Computed values

formula & space group & case & theory & remark & result & lab value \\
\hline
ordered Sn₀.₅Ge₀.₂₅Si₀.₂₅O₂ & Pm & - & HSE06@PBE & - & computed band gap 2.94 eV & - \\
BaPI & Cc & (100)-plane biaxial strain: +1.2% & GGA-PBEsol & - & largest Ba–ligand distance in the first coordination shell 3.473 Å; (100) out-of-plane strain -1.474 % & - \\
perovskite sodium magnesium fluoride & Pnma & (001)-plane biaxial strain: +2.25%, cell clamped out of plane & GGA-PBEsol & - & static k value 8.8 & - \\
Sc3Ru2CoGe3 & Amm2 & - & GGA-PBE & - & net magnetic moment μ 0.00 μ_B/atom & - \\
Pb₂HfRuO₆ & P4/mmm & - & SevenNet-0 (machine-learned potential) & - & volume per atom 13.6 Å3/atom & - \\
GdNi₅ & P6/mmm & +3% strain along [112̄0], no Poisson relaxation & LDA+U & - & density of states N(E) averaged over approximately EF ± 0.2 eV 1.160 states/eV per atom; spin polarisation near the Fermi level 19.12 %; maximum local spin moment 6.939 μB & - \\
Ru4HfTaSi4 & P4/mmm & - & WC & - & volume per atom 15.0 Å3/atom & - \\
ordered GaTe₀.₂₅Se₀.₇₅ & P3̄m1 & [112̄0]–[0001] shear strain: +4.5% & rev-vdW-DF2 & - & computed smallest valence-to-conduction band gap at the same k-point 0.408 eV & - \\
LuBi₂O₄Cl & P4/mmm & (001)-plane biaxial strain: -1.5%, cell clamped out of plane & GGA-PBE & - & static k value 22.6 & - \\
CsCuCl3 & C2221 & -1% biaxial strain in the (001) plane & BLYP+D3 & - & elastic strain energy 0.893 meV atom⁻¹; mean in-plane stress (negative in compression) -0.506 GPa & - \\
InGaSb2 & P3m1 & - & GGA-PBE & - & volume per atom 33.3 Å3/atom & - \\
ordered AlAs₀.₅Sb₀.₅ & P4̄m2 & -2% [110] uniaxial strain & GGA-PBEsol & - & cell parameter a 4.157 Å; cell length c 5.959 Å; theoretical density 4.044 g/cc; mean NN distance 2.526 Å; minimum first-shell distance around Sb 2.623 Å; largest Sb–ligand distance in the first coordination shell 2.623 Å & - \\
rhombohedral silver bismuth selenide & - & - & GGA-PBEsol & doubtful: the gap is so narrow that the bands may be crossed or inverted & computed band gap 0.05 eV & AgBiSe2 (P-3m1): band gap = 0.6 eV (at an unstated temperature) \\
AuIn & Fm3̄m & - & r²SCAN+rVV10 & - & bulk modulus 82 GPa & - \\
SnC & P63mc & -2.4% uniaxial strain along [1-100], other dimensions held & GGA-PBEsol & - & computed smallest valence-to-conduction band gap at the same k-point 0.894 eV & - \\
ordered In₀.₅Ga₁.₅O₃ & R3 & +1.5% [0001] uniaxial strain & PET-OMAD-S (machine-learned potential) & - & elastic strain energy 1.705 meV atom⁻¹; applied uniaxial stress (σ > 0 for tension) 3.451 GPa & - \\
molybdenum mononitride & P6₃/mmc & (0001)-plane biaxial strain: +1% & DFT-LDA & - & density of states N(E) averaged over approximately EF ± 0.2 eV 0.381 states/eV per atom; elastic strain energy 4.479 meV atom⁻¹; mean in-plane stress (negative in compression) 7.386 GPa & - \\
HfTiSe4 & Cmmm & at 6 GPa & GGA-PBEsol & - & density of states N(E) averaged over approximately EF ± 0.2 eV 0.171 states/eV per atom; enthalpy with the R3̄m phase taken as zero -27.81 meV atom⁻¹ & - \\
Ba₂CdB₆O₁₂ & R3̄ & cell parameters taken from Ba₂MgB₆O₁₂ & HSE06@PBE & - & computed smallest valence-to-conduction band gap at the same k-point 6.759 eV & - \\
MgAl₂ & P3̄m1 & cell parameters taken from CdAl₂ & GGA-PBEsol & without LO-TO splitting & top zone-centre optical mode 255 cm-1 & - \\
Cr6Ni16Si7 & Fm-3m & - & GGA-PBE & - & heat of formation -0.32 eV per atom & - \\
bct tin & I4/mmm & - & GGA-PBEsol & - & bulk modulus 56 GPa & bulk modulus = 56.65 GPa (body-centered tetragonal, high-pressure phase, extrapolated to zero pressure, diamond anvil XRD) \\
niobium iron antimonide & F4̄3m & - & GW (G0W0 from PBE) & - & computed smallest valence-to-conduction band gap at the same k-point 0.851 eV & - \\
W₂Mo & Fmmm & -1.5% [100] uniaxial strain & GGA-PBE & - & cell parameter a 3.129 Å; lattice constant b 4.525 Å; cell length c 13.51 Å; theoretical density 16.10 g/cc; mean NN distance 2.738 Å; minimum first-shell distance around W 2.738 Å & - \\